MgCdSSe [P3m1] by evGW0@r2SCAN => theoretical lowest direct bandgap 2.590 eV
Cr₂S₃Se [#156], at 6 GPa by HSE06+D3(BJ) => theoretical lowest direct bandgap 0.963 eV
NiAs-type MgSe, +2% biaxial strain in the (0001) plane by HSE => theoretical lowest direct bandgap 3.069 eV; vs experiment: unstrained MgSe (zinc blende, F-43m): band gap 4.05 eV (300 K)
scheelite-type CaMoO₄ [#88] by r2SCAN+rVV10 => theoretical lowest direct bandgap 3.747 eV; vs experiment: band gap 3.79 eV (tetragonal scheelite, powder, UV-vis diffuse reflectance)
InSe [#12], -4.5% uniaxial strain along [001], other dimensions held by HSE06+D3 => theoretical lowest direct bandgap 2.021 eV, energy difference ΔE with respect to the unstrained lattice 4.023 meV per atom, uniaxial normal stress (compression negative) -1.123 GPa; vs experiment: unstrained InSe (rhombohedral, R3m): smallest direct gap 1.35 eV
Al₂AsP [#160] by PBEsol+D3 => theoretical lowest direct bandgap 2.133 eV
GeO [#31] by r2SCAN+rVV10 => theoretical lowest direct bandgap 2.082 eV
Ga₂BP₃ [#156], -1.2% uniaxial strain along [0001] by HSE => theoretical lowest direct bandgap 1.672 eV
GaAl₂PAs₂ [#119] by DD-r2SCANH => theoretical lowest direct bandgap 2.325 eV
Sr₂SeH₂ [#139], +4.5% shear strain between [110] and [001] by DFT-LDA => theoretical lowest direct bandgap 2.195 eV
AuHg₂GaS₄ [#121] by HSE => theoretical lowest direct bandgap 0.564 eV, directional harmonic mean hole mass ⟨1/mh*⟩⁻¹ 0.237 m₀
LiIO₃ [#31] by evGW0@r2SCAN => theoretical lowest direct bandgap 5.033 eV, median optical transition energy E_med 8.981 eV
Ca₃Ga₂As₄ [#15], on the lattice of Ca3Ga2P4 by HSE => theoretical lowest direct bandgap 1.372 eV
Al3BN2P2 [Pm] by revM06 => theoretical lowest direct bandgap 2.219 eV
MgSnF₆ [#149] by QSGW => theoretical lowest direct bandgap 11.70 eV
CaAg₂Te₂ [#164] by HSE => theoretical lowest direct bandgap 1.792 eV, directional harmonic mean hole mass ⟨1/mh*⟩⁻¹ 0.277 m₀
Pb₃Zn₃Te₅Se [#8] by r2SCAN+rVV10 => theoretical lowest direct bandgap 0.818 eV
TiSi₃C₄ [#156], at 5 GPa by GFN1-xTB (tight binding) => theoretical lowest direct bandgap 0.972 eV
ScGaO₃ [#167] by HSE => theoretical lowest direct bandgap 5.670 eV, directional harmonic mean hole mass ⟨1/mh*⟩⁻¹ 1.111 m₀
PN2F5 [P1], at 3 GPa by DD-r2SCANH => theoretical lowest direct bandgap 14.49 eV
orthorhombic BaSi₂, +1.5% uniaxial strain along [001], other dimensions held by TASK => theoretical lowest direct bandgap 1.628 eV; vs experiment: BaSi2 (Pnma): smallest direct gap 1.39 eV (film, 500 nm, 295 K, direct absorption edge from photocurrent spectrum)
Pb3ZnSn2S6 [C2/m] by r²SCAN => theoretical lowest direct bandgap 0.643 eV
RbYS₂ [#166], at 2 GPa by HSE06@PBE => theoretical lowest direct bandgap 3.952 eV
BeCd3Te4 [Amm2] by LC-ωPBE => theoretical lowest direct bandgap 6.569 eV